First-principles data

When hexagonal Sc3In in P63/mmc is calculated with r2SCAN, the Sc spin moment is 0.46 Bohr magnetons. In experiments on it, the ordered moment is 0.066 μB (for Sc, magnetisation). When body-centered tetragonal indium is calculated with optB88-vdW, the compression modulus is 35 GPa. When it is measured, the bulk modulus is 41.1 GPa (300 K). We ran HSEsol on diamond cubic Si in Fd-3m and found that its static ε<sub>r</sub> is 11.3. Measurements on it find a static permittivity of 11.9 (DC). We ran LDA on scheelite SrWO4 in I41/a and found that its cell length a is 5.338 Å and its unit cell dimension c is 11.576 Å. Experiment gives it a = 5.4, c = 11.91 Å (scheelite type). We ran HSE06 on mixed-valence perovskite CsAuCl<sub>3</sub> and found that its theoretical energy gap is 1.89 eV. When cuprostibite (dicopper antimonide) is calculated with PET-OMat (a learned potential that was trained on PBE), at its own relaxed structure and not DFT's, the ΔH<sub>f</sub> is 0.01 eV/atom. When Cu2Sb (P4/nmm) is measured, the formation enthalpy is -12 kJ/mol (thermochemical compilation). We ran vdW-DF2 on Ca<sub>5</sub>(PO<sub>4</sub>)<sub>3</sub>F (calcium fluoride phosphate) in #176 and found that its atomic volume is 13.1 Å³/atom. Experiment gives Ca5(PO4)3F (P63/m) a volume of 12.50 Å³/atom (diffraction). When BaTm<sub>2</sub>CuO<sub>5</sub> in #62 is calculated with r²SCAN0 (remark: 4f levels left out), the theoretical minimum direct band gap is 5.28 eV. When Sc<sub>5</sub>Ge<sub>3</sub> in #193 (r2SCAN-optimized structure) is calculated with RPA, the cohesive energy E<sub>coh</sub> is 4.80 eV/atom. When HgF<sub>2</sub> (mercuric fluoride) in #225 is calculated with PBE0, the cell length a is 5.561 Å. In experiments on HgF2 (Fm-3m), a = 5.54 Å (fluorite type). When NaCl-type lanthanum phosphide is calculated with optB88-vdW, the atomic volume is 27.7 Å³/atom. When it is measured, the volume is 27.34 Å³/atom (diffraction). We ran B3LYP on tetragonal barium peroxide and found that its static ε<sub>r</sub> is 15.9. Measurements on BaO2 (I4/mmm) find a static permittivity of 10.7 (298 K, at 2 MHz). When double perovskite Ca<sub>2</sub>AlTaO<sub>6</sub> is calculated with B3LYP, the atomic volume is 11.3 Å³/atom. When Tm<sub>2</sub>S<sub>3</sub> (thulium(III) sulfide) in #206 is calculated with PBEsol, the ΔH<sub>f</sub> is -2.12 eV/atom. When bismuthinite (bismuth sulfide) in #62 (lattice parameters and atomic positions from r2SCAN+rVV10) is calculated with B3LYP, the theoretical minimum direct band gap is 2.41 eV. Experiment gives Bi2S3 (Pnma) a smallest direct gap of 1.7 eV (electrodeposited film). When cubic strontium titanate in #221 is calculated with optB88-vdW, the cell length a is 3.922 Å. Measurements on SrTiO3 (Pm-3m) find a = 3.9 Å (cubic). We ran revPBE on LiTi<sub>2</sub>O<sub>4</sub> spinel and found that its v<sub>L</sub> is 7.71 km/s, its shear-wave speed is 4.31 km/s and its Debye temperature is 639 K. In experiments on it, the Debye temperature is 685 K (spinel, 10 K, calorimetric, specific heat T^3 term). When LaVO<sub>4</sub> (lanthanum vanadate) in #14 is calculated with optB88-vdW, the cell length a is 6.745 Å, the b is 7.302 Å, the unit cell dimension c is 8.415 Å and the interaxial angle β is 125.87 degrees. When LaVO4 (P21/c) is measured, b = 7.276, c = 6.724 Å (monoclinic monazite, 300 K, P21/n setting, powder XRD, on the paper's own axes). We ran AM05 on NiSO<sub>4</sub> (nickel sulfate) in #63 and found that its cell length a is 5.151 Å, its b is 7.874 Å and its unit cell dimension c is 6.297 Å. In the lab, NiSO4 (Cmcm) shows a = 5.155, b = 7.842, c = 6.338 Å (diffraction, on the paper's own axes). When monoclinic double perovskite Sr<sub>2</sub>YbNbO<sub>6</sub> is calculated with RPBE, the theoretical energy gap is 0.00 eV. When Ru<sub>2</sub>Ge<sub>3</sub> in #116 is calculated with r²SCAN-L, the atomic volume is 15.5 Å³/atom. Measurements on it find a volume of 14.76 Å³/atom (diffraction). We ran optB86b-vdW on C15 TaV<sub>2</sub> and found that its compression modulus is 205 GPa. Experimentally, it has a bulk modulus of 194 GPa (C15, 298 K). We ran HSE06 on 2H-MoSe2 in P63/mmc and found that its static ε<sub>r</sub> is 10.9. As measured, it has a static permittivity of 17.8 (2H, in the basal plane, infrared reflectivity). When SrB<sub>4</sub>O<sub>7</sub> (strontium tetraborate) in #31 is calculated with revPBE, the theoretical minimum direct band gap is 7.49 eV. When HoMnO<sub>3</sub> (holmium manganite) in #185 is calculated with HSEsol (remark: 4f levels left out), the theoretical energy gap is 2.64 eV. In experiments on it, the optical gap is 1.35 eV (powder, absorption edge). When trigonal magnesium bismuthide is calculated with rev-vdW-DF2, the compression modulus is 37 GPa. In the lab, it shows a bulk modulus of 37 GPa (trigonal CaAl2Si2-type, 300 K, equation of state fit to powder XRD). We ran r²SCANh on SrBi2Nb2O9 in Cmc21 (remark: without LO-TO splitting) and found that its top zone-centre optical mode is 904 cm^-1. We ran r²SCANh on NH<sub>4</sub>Cl (ammonium chloride) in #215 and found that its compression modulus is 26 GPa. Experimentally, NH4Cl (solid, Pm-3m) has a bulk modulus of 19.7 GPa. We ran PBEsol on cadmium silicon phosphide chalcopyrite and found that its isotropic shear modulus is 40.4 GPa, its polycrystalline Young's modulus E is 104 GPa, its polycrystalline Poisson's ratio ν is 0.290, its elastic constant C<sub>11</sub> is 124 GPa, its elastic constant C<sub>12</sub> is 61.2 GPa and its elastic constant C<sub>13</sub> is 66.9 GPa. When TaNi3 in P21/m is calculated with BLYP, the ΔH<sub>f</sub> is -0.36 eV/atom. When tetragonal Na3PS4 in P-421c is calculated with revPBE+D3 (remark: without LO-TO splitting), the top zone-centre optical mode is 554 cm^-1. In the lab, it shows a highest zone-centre phonon of 570 cm⁻¹ (powder, 100 K, Raman). We ran r2SCAN on Pb<sub>2</sub>NbO<sub>2</sub>(SeO<sub>3</sub>)<sub>2</sub>Cl in #4 and found that its cohesive energy E<sub>coh</sub> is 4.51 eV/atom.